DFT results

Pb<sub>2</sub>ZnSSe<sub>2</sub> (space group I-4m2)
functional: PBEsol
hole eff. mass (directional harmonic avg.): 0.573 m₀

rock-salt PbS, under 4 GPa pressure
functional: PBE
shear modulus (VRH average): 33.91 GPa
Hill-averaged Young's modulus: 87.53 GPa
elastic stiffness constant C<sub>11</sub>: 169.1 GPa
elastic stiffness constant C<sub>12</sub>: 19.95 GPa
elastic stiffness constant C<sub>44</sub>: 18.75 GPa
ν (Hill average): 0.290
experimental value: PbS (Fm-3m) at ambient pressure: shear modulus = 34.3 GPa (isotropic-solid value), C44 = 23 GPa (300 K); PbS (cubic, Fm-3m) at ambient pressure: Young's modulus = 84 GPa (polycrystal, 293 K, isotropic average from single-crystal data); PbS (galena, Fm-3m) at ambient pressure: C11 = 127 GPa (single crystal, 298 K), C12 = 29.8 GPa (single crystal, 298 K); PbS (rock salt, Fm-3m) at ambient pressure: Poisson's ratio = 0.28 (ultrasonic sound velocity)

GaAlO3 (space group R3c), -0.5% biaxial strain in the (0001) plane
functional: LDA
cell parameter a: 4.826 Å
lattice parameter c: 13.13 Å
crystallographic density D<sub>x</sub>: 5.441 g/cc
average nearest-neighbor distance: 1.865 Å
shortest center-to-vertex distance in the O coordination polyhedron: 1.858 Å
longest O bond length in the first coordination shell: 2.067 Å

AgCuAl (space group P3m1), shear strain of +2.25% between the [1-100] and [11-20] directions
functional: PBEsol
remark: doubtful: the k-mesh, or the interpolation on it, may be too coarse
electronic density of states near the Fermi level (within about 0.2 eV): 0.294 states/eV per atom

Hf<sub>3</sub>SiO<sub>8</sub> (space group Immm), -2.25% (100) biaxial strain
functional: PBEsol
hole eff. mass (directional harmonic avg.): 1.655 m₀
strain energy: 15.64 meV/atom
mean in-plane stress σ<sub>∥</sub> (positive = tensile): -9.914 GPa

TaNb<sub>2</sub>CO<sub>2</sub> (space group Cm)
functional: SevenNet-l3i5 (machine-learned potential)
remark: without LO-TO splitting
ω<sub>max</sub>(Γ): 662 1/cm

beta-MnAu, +1.5% (111) biaxial strain
functional: WC
magnetic moment: 0.0 μB per atom

CaMnO<sub>2</sub> (space group I4<sub>1</sub>/amd)
functional: PBE
volume: 12 A^3/atom

Mn2PtNi (space group P4/mmm)
functional: PBEsol
remark: not the ground state
volume: 13 A^3/atom

TiZr<sub>3</sub>O<sub>8</sub> (space group Pmm2)
functional: WC
calculated bandgap: 2.6 eV

rock-salt RbCl (space group Fm-3m), -3% (001) biaxial strain
functional: GW (G₀W₀@PBE)
calculated bandgap: 7.9 eV
experimental value: unstrained RbCl (Fm-3m): band gap = 8.3 eV

SnSi<sub>3</sub>O<sub>8</sub> (space group C2/m), +2% uniaxial deformation along [010], cell otherwise fixed
functional: rigid-ion Morse (force field)
strain energy: 5.125 meV/atom
uniaxial stress (tension positive): 8.561 GPa

CaPd<sub>5</sub> (space group P6/mmm)
functional: r²SCAN
volume: 18 A^3/atom
experimental value: volume = 16.15 Å³/atom (diffraction)

NaTi<sub>2</sub>Cr<sub>6</sub>O<sub>13</sub> (space group R-3)
functional: r²SCAN
maximum local spin moment: 3.040 Bohr magnetons

Na4CuVO5 (space group Cmcm)
functional: PBE+U
volume: 13 A^3/atom

InAl<sub>3</sub>As<sub>4</sub> (space group P-43m)
functional: PBE
remark: without LO-TO splitting
ω<sub>max</sub>(Γ): 351 1/cm

NaLaTi2O6 (space group Amm2), +5.4% shear strain between [010] and [001]
functional: PBE
strain energy: 5.733 meV/atom

KNaSbNbO<sub>6</sub> (space group Pmmm)
functional: SevenNet-l3i5 (machine-learned potential)
lowest optical-branch frequency at the BZ center (negative for an imaginary mode): -111.9 1/cm

PbCd<sub>3</sub>S<sub>4</sub> (space group R3m)
functional: PBEsol
volume: 27 A^3/atom

AuBiNF (space group P3m1)
functional: PBE+D3(BJ)
volume: 19 A^3/atom

ScAl<sub>3</sub>O<sub>6</sub> (space group P-3m1), under 12 GPa pressure
functional: LDA
hole eff. mass (directional harmonic avg.): 0.814 m₀

TaNb<sub>4</sub>N<sub>5</sub> (space group Cm), +3% (001) biaxial strain
functional: r²SCAN
volume: 11 A^3/atom

Bi<sub>3</sub>GaBr<sub>3</sub> (space group Pm-3m)
functional: PET-OMat-S (machine-learned potential)
bulk modulus B<sub>0</sub>: 36 GPa

CaAl<sub>2</sub> (space group P6/mmm), P6/mmm starting geometry
functional: vdW-DF-cx
volume: 22 A^3/atom
experimental value: CaAl2 (Fd-3m): volume = 21.49 Å³/atom (diffraction)